Computed values

| crystal | space group | method | remark | magnetic moment [Bohr magnetons per atom] | observed |
|---|---|---|---|---|---|
| BeAlB | #216 | DFT (r2SCAN) | - | 0.00 | - |
| Mg$_{2}$InC | #8 | DFT (r2SCAN) | - | 0.00 | - |
| zircon-type gadolinium chromate(V) | - | r²SCAN+U | - | 1.33 | saturation moment per atom 1.312 μB (powder, 4 K, SQUID magnetometry at 9 T) |
| magnesium dititanate | #12 | DFT (r2SCAN) | - | 0.00 | - |
| MgSi2P2S2 | Fdd2 | DFT (r2SCAN) | - | 0.00 | - |
| NaZnBi | Pnma | r²SCAN+rVV10 | - | 0.00 | - |
| TiBN$_{2}$ | #15 | DFT (r2SCAN) | the magnetic order is undecided | 0.23 | - |
| ScOs$_{2}$BC$_{2}$ | #194 | DFT (r2SCAN) | - | 0.00 | - |
| TaFe$_{2}$ | #194 | DFT (PBEsol) | the magnetic order is undecided | 0.14 | - |
| URuIr2 | P4/mmm | DFT (r2SCAN) | - | 0.00 | - |
| La$_{2}$Mg$_{3}$N$_{4}$ | #156 | DFT (r2SCAN) | - | 0.00 | - |
| Fe$_{2}$CuAuP$_{2}$ | #11 | r²SCAN+rVV10 | - | 0.00 | - |